Calculated properties

| compound | space group | case | experimental value | theory | result |
|---|---|---|---|---|---|
| MoP | P-6m2 | (0001)-plane biaxial strain: -0.8% | unstrained MoP (hP2, P-6m2): a = 3.23 Å; unstrained MoP (hexagonal, P-6m2): density 7.34 g/cm³ (298 K) | PBE | lattice constant a 3.215 Å; lattice constant c 3.211 Å; density 7.332 g/cm³; mean distance to the nearest neighbour 2.454 Å; shortest distance from P to its first shell of neighbours 2.454 Å; longest distance from P to its first shell of neighbours 2.454 Å |
| SrPbLa4O8 | Amm2 | - | - | PBE | lattice constant a 11.69 Å; lattice constant b 3.609 Å; lattice constant c 11.95 Å; density 6.446 g/cm³; mean distance to the nearest neighbour 2.409 Å |
| rock-salt BiSe | - | pressure: 2 GPa | BiSe (Fm-3m) at ambient pressure: a = 5.99 Å (diffraction); BiSe (hexagonal, P-3m1) at ambient pressure: density 8.4 g/cm³ | PBE | lattice constant a 6.094 Å; density 8.450 g/cm³; mean distance to the nearest neighbour 3.047 Å; shortest distance from Bi to its first shell of neighbours 3.047 Å; longest distance from Bi to its first shell of neighbours 3.047 Å; change in volume -3.298 % |
| LiCaAlF6 | P-31c | - | a = 5.008, c = 9.643 Å, density 2.95 g/cm³ (colquiriite, calculated from X-ray cell) | PBE | lattice constant a 5.083 Å; lattice constant c 9.748 Å; density 2.862 g/cm³; mean distance to the nearest neighbour 1.909 Å |
| β-tridymite SiO2 | P63/mmc | - | a = 5.01, c = 8.18 Å (α-tridymite, hexagonal cell), density 2.19 g/cm³ (high tridymite (hexagonal, Z = 4), above 420 C, crystallographic) | PBE | lattice constant a 5.277 Å; lattice constant c 8.612 Å; density 1.922 g/cm³; mean distance to the nearest neighbour 1.615 Å; shortest distance from Si to another atom 1.615 Å |
| MgZn2O3 | Cmc2_1 | - | - | LDA | lattice constant a 9.610 Å; lattice constant b 5.549 Å; lattice constant c 5.130 Å; density 4.930 g/cm³; mean distance to the nearest neighbour 1.946 Å; shortest distance from O to its first shell of neighbours 1.944 Å |
| Zn2SeS | P3m1 | +2% uniaxial strain along [11-20] | - | PBEsol | lattice constant a 3.875 Å; lattice constant c 12.70 Å; density 4.796 g/cm³; mean distance to the nearest neighbour 2.361 Å; shortest distance from Zn to its first shell of neighbours 2.321 Å; longest distance from Zn to its first shell of neighbours 2.447 Å |
| ScGaAl2N4 | P3m1 | (0001)-plane biaxial strain: +0.75% | - | PBEsol | lattice constant a 3.238 Å; lattice constant c 10.32 Å; density 3.982 g/cm³; mean distance to the nearest neighbour 1.931 Å; shortest distance from Ga to its first shell of neighbours 1.964 Å; longest distance from Ga to its first shell of neighbours 1.971 Å |